Computed values

## Ag1 In1 Te2 (R3m)
PBE results
lattice parameter a: 4.669 Å
c: 22.47 Å
volumetric mass density: 5.612 g/cm3
mean nearest-neighbour (NN) spacing: 2.804 Å
d<sub>min</sub>(In–first shell): 2.767 Å
longest In–X distance (X = first-shell neighbor): 2.957 Å
experiment: Ag1 In1 Te2 (chalcopyrite, I-42d): density = 6.12 g/cm³ (X-ray)

## σ-Ni<sub>2</sub>P<sub>2</sub>O<sub>7</sub>, +1% biaxial strain in the (001) plane
PBEsol results
remark: not the ground state
lattice parameter a: 4.494 Å
length of lattice vector b: 9.919 Å
c: 5.128 Å
volumetric mass density: 4.266 g/cm3
mean nearest-neighbour (NN) spacing: 1.624 Å
d<sub>min</sub>(O–first shell): 1.535 Å
experiment: Ni2P2O7 (P21/c): a = 4.475, c = 5.212 Å (diffraction, on the paper's own axes); unstrained Ni2P2O7 (β, C2/m): density = 4.1698 g/cm³ (single crystal, 853 K, X-ray density, high-temperature Weissenberg X-ray)

## Ba1 Ge1 K2 O4 (I-4)
PBEsol results
lattice parameter a: 5.887 Å
c: 9.208 Å
volumetric mass density: 3.665 g/cm3
mean nearest-neighbour (NN) spacing: 2.103 Å
d<sub>min</sub>(Ge–first shell): 1.782 Å
longest Ge–X distance (X = first-shell neighbor): 1.782 Å

## Al3 Cu1 Pt1 (P-3m1)
PBE results
lattice parameter a: 4.241 Å
c: 10.14 Å
volumetric mass density: 7.140 g/cm3
mean nearest-neighbour (NN) spacing: 2.489 Å

## As3 Ga3 In1 P1 (Pmm2), -3% uniaxial strain along [010]
PBE results
lattice parameter a: 4.107 Å
length of lattice vector b: 7.951 Å
c: 5.880 Å
volumetric mass density: 5.014 g/cm3
mean nearest-neighbour (NN) spacing: 2.444 Å
d<sub>min</sub>(In–first shell): 2.560 Å

## Ag1 In1 O2 (R-3m), at 20 GPa
PBE results
lattice parameter a: 3.173 Å
c: 16.68 Å
volumetric mass density: 8.725 g/cm3
mean nearest-neighbour (NN) spacing: 2.235 Å
Ag-site bond length averaged over the 6 nearest neighbours: 2.452 Å

## Ni2 Pt1 (C2/m)
PBE results
lattice parameter a: 11.21 Å
length of lattice vector b: 2.674 Å
c: 5.234 Å
volumetric mass density: 13.65 g/cm3
mean nearest-neighbour (NN) spacing: 2.514 Å
conventional unit-cell parameter β: 104.3 deg

## C1 Si6 Sn1 (P-42m)
PBE results
lattice parameter a: 5.379 Å
c: 5.256 Å
volumetric mass density: 3.267 g/cm3
mean nearest-neighbour (NN) spacing: 2.176 Å
d<sub>min</sub>(C–first shell): 2.027 Å
longest C–X distance (X = first-shell neighbor): 2.027 Å

## EuCa9Zn5As10 (Cm)
PBE+U results
lattice parameter a: 21.26 Å
length of lattice vector b: 4.231 Å
c: 14.19 Å
conventional unit-cell parameter β: 109.9 deg

## Ca3 Ge1 N1 (Pm-3m)
PBE results
lattice parameter a: 4.823 Å
volumetric mass density: 3.061 g/cm3
mean nearest-neighbour (NN) spacing: 2.611 Å
experiment: a = 4.757 Å (cubic antiperovskite)

## Cd2 Mg1 Se3 (P2<sub>1</sub>)
r²SCAN results
lattice parameter a: 4.303 Å
length of lattice vector b: 6.995 Å
c: 11.36 Å
volumetric mass density: 4.809 g/cm3
mean nearest-neighbour (NN) spacing: 2.601 Å
conventional unit-cell parameter β: 100.9 deg

## Hg2 Mg1 O4 Pb1 (Pmmm), at 3 GPa
PBE results
lattice parameter a: 3.308 Å
length of lattice vector b: 4.931 Å
c: 6.939 Å
volumetric mass density: 10.22 g/cm3
mean nearest-neighbour (NN) spacing: 2.311 Å
Pb-site bond length averaged over the 6 nearest neighbours: 2.579 Å

## S1 Se1 W1 (P-3m1), +1.2% biaxial strain in the (0001) plane
PBE+D3(BJ) results
lattice parameter a: 3.255 Å
c: 12.42 Å
volumetric mass density: 8.597 g/cm3
mean nearest-neighbour (NN) spacing: 2.460 Å
d<sub>min</sub>(S–first shell): 2.421 Å
longest S–X distance (X = first-shell neighbor): 2.421 Å

## La2YLuO6 (P3m1), P3m1 order with 40% unlike pairs
PBE results
lattice parameter a: 3.789 Å
c: 12.04 Å
volumetric mass density: 7.076 g/cm3
mean nearest-neighbour (NN) spacing: 2.306 Å

## Hf1 I2 N2 Zr1, two-dimensional (2D) nanosheet
LDA results
lattice parameter a: 3.652 Å
mean nearest-neighbour (NN) spacing: 2.424 Å
vertical distance between the top and bottom atoms: 6.852 Å

## Al2 P3 Sc1 (P-6m2)
PBEsol results
lattice parameter a: 3.593 Å
c: 8.964 Å
volumetric mass density: 3.178 g/cm3
mean nearest-neighbour (NN) spacing: 2.526 Å